{"compound": "N5Ta2TiV2", "space_group": "P3m1, no. 156", "method": "DFT-PBEsol", "bulk resistivity at room temperature [μΩ-cm]": 32.1}
{"compound": "Al2LiNaTe4", "space_group": "I-4, no. 82", "method": "r2SCAN+D3(BJ)", "volume [Å³/atom]": 31.6}
{"compound": "GeMg2O4", "space_group": "I-42m, no. 121", "expt.": "GeMg2O4 (olivine structure, Pnma): longitudinal speed of sound 7.31 km/s (polycrystal, bulk density 4.038 g/cm3), transverse speed of sound 4.16 km/s (polycrystal, bulk density 4.038 g/cm3)", "method": "rigid-ion Morse (force field)", "remark": "doubtful: it relaxed to a cell whose proportions differ from the given one's by over 8%", "second-order elastic constant C44 [GPa]": 44.32, "Poisson's ratio from the Hill-averaged bulk and shear moduli": 0.390, "aggregate compressional wave velocity VP [km s⁻¹]": 5.856, "transverse wave speed cT in a polycrystalline solid [km s⁻¹]": 2.488, "Debye temperature from elastic wave velocities [K]": 351.6}
{"compound": "Cu2Ti", "space_group": "P6/mmm, no. 191", "method": "DFT-r2SCAN", "volume [Å³/atom]": 13.0}
{"compound": "TiO2-II", "space_group": "Pbcn", "system": "+2.4% uniaxial strain along [010], other dimensions held", "expt.": "unstrained TiO2 (anatase, I41/amd): smallest direct gap 3.5 eV", "method": "DFT-r2SCAN", "calculated minimum direct band gap [eV]": 3.004}
{"compound": "AgCuFe2O4", "space_group": "P-6m2", "method": "DFT-HSE06", "remark": "doubtful: the run may have ended in a false, metastable or unconverged electronic or spin state", "calculated electronic band gap [eV]": 2.28}
{"compound": "MgS", "space_group": "P42/mnm, no. 136", "system": "-2% biaxial strain in the (110) plane", "method": "DFT-r2SCAN", "lowest optical-branch frequency at the BZ center (negative for an imaginary mode) [1/cm]": 51.32, "average lattice thermal conductivity at 300 K [W m-1 K-1]": 16.66, "κ_lat ⊥ c at 300 K [W m-1 K-1]": 14.91, "phonon thermal conductivity along the c-axis at 300 K [W m-1 K-1]": 20.17, "mean κ_lat of the monoisotopic crystal at T = 300 K [W m-1 K-1]": 17.15}
{"compound": "K2NiF4-type Rb2MgF4", "space_group": "I4/mmm", "method": "AM05", "calculated electronic band gap [eV]": 6.43}
{"compound": "AlCo4Nb", "space_group": "F-43m, no. 216", "system": "-1.5% uniaxial strain along [001]", "method": "LAK", "DOS within ~0.2 eV of EF [states/eV per atom]": 1.133}
{"compound": "HfN3NbTi", "space_group": "I4mm, no. 107", "method": "DFT-r2SCAN", "ρ0 × λ (∥ c) [10⁻¹⁶ Ω m²]": 86.15}
{"compound": "Br3H4NSn", "space_group": "R3, no. 146", "method": "rVV10", "calculated electronic band gap [eV]": 2.13}
{"compound": "Br2HY", "space_group": "P63/mmc, no. 194", "system": "+2.4% biaxial strain in the (0001) plane, other dimensions held", "method": "rVV10", "lowest optical-branch frequency at the BZ center (negative for an imaginary mode) [1/cm]": 18.56}
{"compound": "MnCo2Sn", "space_group": "P4/mmm", "expt.": "MnCo2Sn (Fm-3m): volume 13.57 Å³/atom (diffraction)", "method": "DFT-HSE06", "remark": "doubtful", "volume [Å³/atom]": 14.6}
{"compound": "CdMgS3Zn", "space_group": "R3m, no. 160", "method": "optB88-vdW", "remark": "doubtful: it includes the strain energy of another functional's geometry", "E_form [eV/atom]": -1.10}
{"compound": "BMg3N3", "space_group": "P4/mmm, no. 123", "method": "WC", "remark": "doubtful: it includes the strain energy of another functional's geometry", "E_form [eV/atom]": -0.88}
{"compound": "AlMo3W2", "space_group": "P4/mmm, no. 123", "method": "PET-OMat-S (machine-learned potential)", "bulk modulus K [GPa]": 225}
{"compound": "FeGaSn", "space_group": "F-43m, no. 216", "method": "r2SCAN-L", "remark": "not the ground state; doubtful", "volume [Å³/atom]": 17.4}
{"compound": "AgPdY2", "space_group": "P4/mmm, no. 123", "system": "+2% biaxial strain in the (110) plane", "method": "DFT-PBEsol", "remark": "doubtful", "Fermi-surface average of vF [10⁵ m/s]": 4.664, "energy difference ΔE with respect to the unstrained lattice [meV/atom]": 6.387}
{"compound": "SnBrI3", "space_group": "P21", "system": "at 1 GPa", "method": "HSE06+D3(BJ)", "remark": "without LO-TO splitting", "highest-frequency Γ mode without LO–TO splitting [1/cm]": 266}
{"compound": "KP2RbZn2", "space_group": "P-3m1, no. 164", "method": "DFT-PBEsol", "second-order elastic constant C13 [GPa]": 11.11, "second-order elastic constant C33 [GPa]": 54.82, "second-order elastic constant C44 [GPa]": 17.92, "Poisson's ratio from the Hill-averaged bulk and shear moduli": 0.216, "aggregate compressional wave velocity VP [km s⁻¹]": 4.704, "transverse wave speed cT in a polycrystalline solid [km s⁻¹]": 2.831}
{"compound": "CsCuS", "space_group": "Cmcm", "system": "-1.2% uniaxial strain along [010]", "method": "DFT-r2SCAN", "energy difference ΔE with respect to the unstrained lattice [meV/atom]": 0.387, "uniaxial stress σ (positive in tension) [GPa]": -0.304}
{"compound": "CuPdPt2", "space_group": "P4/mmm, no. 123", "method": "r2SCAN+SOC", "remark": "doubtful", "DOS within ~0.4 eV of EF [states/eV per atom]": 0.897, "formation energy referenced to the Pm-3m phases of Pd3Cu and Pt3Cu [meV/atom]": -5.600}
{"compound": "MnS2", "space_group": "R-3m", "system": "+1.2% biaxial strain in the (0001) plane", "expt.": "unstrained MnS2 (Pa-3): band gap 2.0 eV (approximate value quoted from Zhou et al.)", "method": "DFT-HSE06", "calculated electronic band gap [eV]": 0.53}
{"compound": "Ir2Ru", "space_group": "Immm, no. 71", "method": "DFT-PBEsol", "transverse wave speed cT in a polycrystalline solid [km s⁻¹]": 3.608, "Debye temperature from elastic wave velocities [K]": 495.6}